First-principles data

Task: estimate the Tersoff (force field) result for high quartz (silica) (+3% axial strain in the [1-100] direction).
Answer: volume per atom 14 Å³/atom
Measurements on unstrained SiO2 (P6222) find a volume of 13.23 Å³/atom (diffraction).

Task: estimate the PBEsol result for ordered ZnS₀.₅Se₀.₅ (P3m1, no. 156) (ordered P3m1 structure with 38% unlike-atom pairs) (remark: doubtful: it includes the strain energy of another functional's geometry).
Answer: energy relative to the P63mc ordering -0.030 meV per atom

Q: What does PBE give for ordered PtNiGe₀.₂₅Si₁.₇₅ (Pm, no. 6)?
A: The volume per atom is 14 Å³/atom.

Task: estimate the PBE result for H₂NbSc (Pmmm, no. 47) (ε_biax = +3.6% in the (100) plane) (remark: without LO-TO splitting).
Answer: maximum zone-center phonon frequency (no LO-TO splitting) 1331 cm^-1

Task: estimate the LDA result for an atomically thin sheet of NbSbTe₄.
Answer: DOS within ~0.2 eV of EF 0.586 states/eV per atom

Task: estimate the PBE result for HfO₂ (hafnium oxide) (I4/m, no. 87) (remark: doubtful: it includes the strain energy of another functional's geometry).
Answer: E_form -3.3 eV per atom
Experimentally, HfO2 (phase not stated) has a formation enthalpy of -1113.7 kJ/mol.

Task: estimate the PBEsol+D3(BJ) result for an atomically thin sheet of AlSe (aluminum monoselenide) (uniaxial Δa/a0 = +1.5%, with a the shortest lattice vector).
Answer: theoretical lowest direct bandgap 2.463 eV

Q: What does PBE give for an atomically thin sheet of ordered Sc₂S₀.₅Se₁.₅Te?
A: The theoretical lowest direct bandgap is 0.486 eV.

Q: What does rSCAN give for ordered Ga₀.₅Al₀.₅Sb (Cm, no. 8) (sheared by +6.75% between the [100] and [010] axes)?
A: The reciprocal of the direction-averaged inverse hole effective mass is 0.109 m_0.

Task: estimate the PBE+U result for GeZrO4 (P-4m2) (remark: doubtful).
Answer: reciprocal of the direction-averaged inverse hole effective mass 1.628 m_0

Q: What does PBE give for H₃LiPb (Pm-3m, no. 221) (same cell size and shape as LiBaH₃)?
A: The Hill-averaged shear modulus GH is 21.93 GPa, the modulus of elasticity (Hill average) is 50.93 GPa, the elastic constant C11 is 53.25 GPa, the elastic constant C12 is 10.97 GPa, the elastic constant C44 is 22.46 GPa and the polycrystalline Poisson's ratio ν (Hill average) is 0.161.

Q: What does PBE+D3(BJ) give for HfPtS₂Se₂ (Pm, no. 6)?
A: The theoretical band gap is 0.4 eV.

Q: What does PBE give for Li3SbNi2O6 (C2/c)?
A: The average electron effective mass is 0.60 m_0.

Q: What does PBEsol give for ZrNbN2 (P4/mmm) (+1% biaxial strain in the (001) plane)?
A: The volume per atom is 11 Å³/atom.

Task: estimate the PBEsol result for BClN₂Ti (I-4m2, no. 119).
Answer: crystallographic density Dx 3.433 g cm⁻³, nearest-neighbor distance averaged over all atoms 1.745 Å, lattice constant a 3.713 Å, c-axis length 8.570 Å and mean distance between the titanium site and the 4 closest atoms 2.014 Å

Task: estimate the PBE result for ilmenite-type lithium tantalate (R-3, no. 148).
Answer: theoretical band gap 4.5 eV
Experiment gives LiTaO3 (R3c) a band gap of 4.7 eV.

Q: What does PBEsol give for O₆Pb₂RuSn (P4/mmm, no. 123)?
A: The net magnetic moment μ is 0.1 μB/atom.

Q: What does HSE06@PBE give for BaSeTeZn (R3m, no. 160)?
A: The theoretical band gap is 1.7 eV.

Task: estimate the PBE result for zinc-blende gallium nitride (ε_biax = +1% in the (110) plane).
Answer: theoretical lowest direct bandgap 1.613 eV
In the lab, unstrained GaN (zincblende, F-43m) shows a band gap of 3.3 eV (0 K, direct).

Q: What does SevenNet-l3i5+D3(BJ) (machine-learned potential) give for As₂CaGaLi (P3m1, no. 156)?
A: The compression modulus is 48 GPa.

Task: estimate the PBEsol result for WMo3N4 (Fmm2).
Answer: volume per atom 10 Å³/atom

Q: What does WC give for BaPbTi2O6 (P4/mmm) (remark: doubtful: it includes the strain energy of another functional's geometry)?
A: The E_form is -2.9 eV per atom.

Task: estimate the HSE06@PBE result for CaIPZn (R3m, no. 160).
Answer: theoretical lowest direct bandgap 2.538 eV

Q: What does PET-OMat-S (machine-learned potential) give for BGaN₄Sc₂ (P3m1, no. 156)?
A: The volume per atom is 12 Å³/atom.